DFT results

* PdRu5Ge3 in Amm2: MACE-MPA-0 (machine-learned potential) atomic volume 14.8 Å³/atom
* ZrW2VC4 in C2/m: MACE-MPA-0 (machine-learned potential) atomic volume 10.7 Å³/atom
* TiW2Mo4Al in R3m, -1% uniaxial strain along [0001]: EAM (force field) atomic volume 16.2 Å³/atom
* PtFe15 in Pm-3m, +0.5% uniaxial strain along [001]: MACE-MPA-0 (machine-learned potential) atomic volume 12.2 Å³/atom
* GaCr3Mn2S8 in R-3m: r²SCAN (remark: not the ground state) atomic volume 18.7 Å³/atom
* Li2HPS4 in P1, -2% [100] uniaxial strain: HSE06 atomic volume 19.0 Å³/atom
* Ag7Al in Fmmm: PBEsol atomic volume 16.5 Å³/atom
* SnIn5Sb2AsTe in P1, (001) biaxial strain, ε = +2%: BEEF-vdW atomic volume 37.4 Å³/atom
* CdTi2 in P63/mmc: MS1 atomic volume 18.5 Å³/atom [observed: CdTi2 (I4/mmm): volume 18.36 Å³/atom (diffraction)]
* PdCoIr2Si2 in P3m1: PET-OMat-S (machine-learned potential) atomic volume 13.4 Å³/atom
* Ni3Zn in I4/mmm: r2SCAN+rVV10 atomic volume 10.9 Å³/atom
* W8Al in I4/mmm: PBEsol atomic volume 15.6 Å³/atom
* Cu6SnTeS8 in F-43m: r²SCAN atomic volume 19.3 Å³/atom
* LaNi2N4 in I41/a: PBEsol atomic volume 11.2 Å³/atom
* GaZnNi4N2 in P-6m2: PET-OMat-S (machine-learned potential) atomic volume 10.7 Å³/atom
* Sc5Zn4Al in P4/mmm: HSE12s atomic volume 19.1 Å³/atom
* Cd2TaTi3C2 in P3m1: r²SCAN atomic volume 15.0 Å³/atom
* W3NbS5Te3 in P3m1, (0001) biaxial strain, ε = +1.5%: r2SCAN+D3(BJ) atomic volume 21.3 Å³/atom
* CdPb4Se2Te3 in R3m: HSE06 atomic volume 31.0 Å³/atom
* MgAl2TiO6 in P-3m1: rigid-ion Morse (force field) atomic volume 10.2 Å³/atom
* In2LaNaI6 in R3: PBEsol atomic volume 43.1 Å³/atom
* C26H28N4O2 in P21/c: PET-OMat-S+D3(BJ) (machine-learned potential) atomic volume 9.0 Å³/atom [observed: volume 9.32 Å³/atom (243 K, diffraction)]
* ZnCuKO2 in C2/m: r²SCAN atomic volume 15.3 Å³/atom
* SrCuO2 in Cmcm, at 15 GPa: r²SCAN atomic volume 12.6 Å³/atom
* VTaHfN3 in P3m1: r²SCAN atomic volume 10.3 Å³/atom
* IrCs4S4 in C2/m: r²SCAN (remark: not the ground state) atomic volume 36.0 Å³/atom
* Sn2CuAu2Ni in Immm: PET-OMat-S (machine-learned potential) atomic volume 18.2 Å³/atom
* La3BiSe2 in P-3m1, at 1.5 GPa: r²SCAN atomic volume 30.4 Å³/atom
* Hf4C2AsS in P-6m2, +0.5% [0001] uniaxial strain: PBEsol atomic volume 15.0 Å³/atom
* Al2PbS4 in I422: r²SCAN atomic volume 23.3 Å³/atom
* ZrSi3C4 in Amm2: GFN1-xTB (tight binding) atomic volume 12.5 Å³/atom
* Ni9PtFe2 in P4/mmm: MACE-MPA-0 (machine-learned potential) atomic volume 11.5 Å³/atom